Sb$_{4}$Ta$_{2}$O$_{11}$ in P$\bar{1}$, No. 2; r²SCAN; volume 14.7 Å³/atom
SbGaO$_{3}$ in Pm$\bar{3}$m, No. 221; r²SCAN; volume 11.3 Å³/atom
SiO$_{2}$ in P6$_{3}$22, No. 182; PET-OMat-S (machine-learned potential); volume 16.2 Å³/atom [experiment: SiO2 (P3221): volume = 12.55 Å³/atom (diffraction)]
H4FeO2Cl2 in C2/m, -1.5% uniaxial strain along [001]; vdW-DF-cx; volume 11.4 Å³/atom [experiment: unstrained H4FeO2Cl2 (C2/m): volume = 12.57 Å³/atom (diffraction)]
TiWS$_{2}$Se$_{2}$ in P$\bar{3}$m1, No. 164; HSE06+D3(BJ); volume 18.5 Å³/atom
NpCu$_{4}$Al$_{8}$ in I4/mmm, No. 139, +3% (001) biaxial strain; PET-OMat-S (machine-learned potential); volume 15.9 Å³/atom
Hf$_{15}$Co in Cmmm, No. 65; SevenNet-0 (machine-learned potential); volume 21.4 Å³/atom
Sr$_{3}$Ca$_{3}$HfO$_{8}$ in C2/m, No. 12; r²SCAN; volume 16.0 Å³/atom
CaPb2Te3 in C2/c; HSE; volume 34.1 Å³/atom
Ga$_{5}$AlN$_{2}$P$_{4}$ in P3m1, No. 156; PET-MAD-S 1.6 (machine-learned potential); volume 17.1 Å³/atom
ferrocene (C$_{10}$H$_{10}$Fe) in P2$_{1}$/c, No. 14; HSE06+D3; volume 9.2 Å³/atom
ZrCu$_{3}$S$_{4}$ in P$\bar{4}$3m, No. 215, -0.5% (001) biaxial strain; PET-MAD-S 1.6 (machine-learned potential); volume 21.1 Å³/atom
Mn$_{6}$C$_{2}$O in Cmmm, No. 65; GGA-PBEsol; volume 9.9 Å³/atom
IrSeBr in Pmmn, at 2 GPa; HSE06+D3(BJ); volume 21.1 Å³/atom
Mg$_{2}$SnSiN$_{4}$ in I$\bar{4}$2m, No. 121, uniaxially strained by +1% along [001]; PET-OMat-S (machine-learned potential); volume 12.5 Å³/atom
Au$_{2}$CuIn in Pmmn, No. 59; r²SCAN; volume 17.1 Å³/atom
Ca4H6BrCl in C2/m, -1.5% uniaxial strain along [010]; r²SCAN; volume 14.5 Å³/atom
Ba$_{3}$Sn$_{2}$Ge$_{2}$ in Immm, No. 71; GGA-PBEsol; volume 33.2 Å³/atom
TiMnFePt in F-43m, +1.5% biaxial strain in the (001) plane; GGA-PBEsol; volume 13.5 Å³/atom
Cd$_{7}$STe$_{6}$ in R3m, No. 160, +0.5% (0001) biaxial strain; PET-OMAD-S (machine-learned potential); volume 33.0 Å³/atom
Li14Mn2O9 in P-3; rigid-ion Morse (force field); volume 9.5 Å³/atom
Pd$_{3}$Cu$_{3}$Ga$_{2}$ in Pmmm, No. 47; r2SCAN+SOC; volume 13.4 Å³/atom
Sr2Pt3AuSn4 in P-4m2; SOGGA; volume 22.8 Å³/atom
LaSc$_{3}$O$_{6}$ in Imm2, No. 44, +0.5% (010) biaxial strain; GGA-PBEsol; volume 12.4 Å³/atom
USi$_{3}$ in Pm$\bar{3}$m, No. 221; rVV10; volume 16.6 Å³/atom [experiment: volume = 16.36 Å³/atom (diffraction)]
La$_{2}$ScAlO$_{6}$ in C2/m, No. 12; r²SCAN; volume 12.1 Å³/atom
Zr$_{8}$Co$_{4}$SnSb$_{3}$ in Cm, No. 8; GGA-PBEsol; volume 19.2 Å³/atom
NbLi7 in Fm-3m; GGA-PBEsol; volume 18.0 Å³/atom
Co$_{2}$CuAl$_{3}$ in P4/mmm, No. 123, +0.75% (100) biaxial strain; PET-OMat-S (machine-learned potential); volume 12.3 Å³/atom
NaFeBi$_{2}$O$_{6}$ in R3, No. 146; PET-OMat-S (machine-learned potential); volume 14.1 Å³/atom
CoRh$_{3}$Sb$_{4}$S$_{4}$ in R3, No. 146; GGA-PBEsol; volume 17.5 Å³/atom
Ti$_{2}$Ni$_{2}$SiGe in P2$_{1}$/m, No. 11; HSE; volume 13.2 Å³/atom